Task: estimate the rVV10 result for triclinic C₆H₁₄F₂N₂O₁₀Sn₂ [P-1] (at p = 3 GPa).
Answer: calculated lowest direct bandgap 2.636 eV

Task: estimate the r²SCAN result for n = 3 Ruddlesden–Popper Sr₄Ti₃O₁₀ (at p = 6 GPa).
Answer: electron band mass 0.64 mₑ

Task: estimate the PET-OMat-S (machine-learned potential) result for cubic Ga₄Bi₃N [Pm-3m] (remark: without LO-TO splitting).
Answer: highest Γ-point phonon frequency 158 cm-1

Q: What does DFT-LDA give for tetragonal CoIr₂Zn [P4mm]?
A: The net spin moment is 0.1 μB/atom.

Task: estimate the PET-OMat-S (machine-learned potential) result for tetragonal LaW₂SiGeC [P4mm].
Answer: heat of formation -0.3 eV/atom

Q: What does HSE give for rhombohedral KRhSe₂ [R-3m] (+2% [0001] uniaxial strain)?
A: The electron band mass is 0.31 mₑ.

Task: estimate the PET-OMAD-S (machine-learned potential) result for tetragonal Mn₂B [I4/mcm] (at p = 6 GPa).
Answer: volume 8 A^3/atom
Experimentally, Mn2B (I4/mcm) at ambient pressure has a volume of 9.29 Å³/atom (diffraction).

Task: estimate the r2SCAN+rVV10 result for rhombohedral CdMn₃Se₂Te₂ [R3m] (using the CdZn₃Se₂Te₂ cell parameters).
Answer: net spin moment 1.9 μB/atom

Q: What does PBEsol+DMFT give for NiCoSn4 [I422]?
A: The calculated energy band gap is 0.0 eV.

Task: estimate the r²SCAN result for GaAl2B2Sb5 [R3m] (at 4 GPa).
Answer: volume 23 A^3/atom

Q: What does GGA-PBEsol give for orthorhombic AgPbI₃ [Cmcm] (remark: without LO-TO splitting)?
A: The highest Γ-point phonon frequency is 119 cm-1.

Q: What does r²SCAN give for hexagonal BaCu₂Ge [P6₃/mmc]?
A: The electronic density of states near the Fermi level (within about 0.2 eV) is 0.379 states/eV per atom.

Q: What does optB88-vdW give for C6H7N3O3 [P21/c] (+1.6% biaxial strain in the (001) plane, other dimensions held)?
A: The calculated energy band gap is 3.1 eV.

Task: estimate the GGA-PBEsol result for tetragonal Mn₄Fe₃Ni [I4/mmm].
Answer: wavenumber of the lowest-lying optical phonon at the Brillouin zone centre (negative if imaginary) 189.4 cm-1

Task: estimate the GGA-PBEsol result for monoclinic Sb₇O₅F₁₁ [C2].
Answer: calculated energy band gap 3.5 eV

Task: estimate the GGA-PBEsol result for tetragonal Au₅Cu₃ [I4mm].
Answer: volume 15 A^3/atom